Computed values

Calculations on a substitutional beryllium impurity at the aluminum site (BeAl) in monoclinic Cu2Al2Se3S (C2) with the study of a defect in DD-RSH-CAM (with r²SCAN's lattice and size correction) yield a defect's acceptor level by DD-RSH-CAM, above the valence-band top of 1.06 eV and a defect's deepest level by DD-RSH-CAM, from the nearer band edge of 1.06 eV.
With r²SCAN+D4, we obtain for the (10-17) facet of rhombohedral Th2C (R-3m) a work function of 2.8 eV.
With DFT (r2SCAN), we obtain for monoclinic TaV15P64 (C2) a volume of 17 Å³ per atom.
Calculations on rhombohedral HoMo6Se8 (R-3) with DFT (r2SCAN) yield a bulk modulus of 81 GPa.
With r²SCAN+rVV10, we obtain for orthorhombic ThTaGe2 (Pnma) a volume of 21 Å³ per atom.
Calculations on rhombohedral CdAl2O4 (R-3) with DFT (r2SCAN) yield a computed band gap of 3.4 eV.
With an estimate of Ce³⁺'s light (r²SCAN+U ΔSCF and a learned potential's force constants), we obtain for kilchoanite (Ca3Si2O7) an estimated Stokes shift of Ce³⁺ of 0.30 eV and an estimated width of each of Ce³⁺'s two emission bands at 300 K of 230 meV.
With r²SCAN+rVV10, we obtain for Sr2NBr (R-3m) a formation energy of -1.6 eV per atom.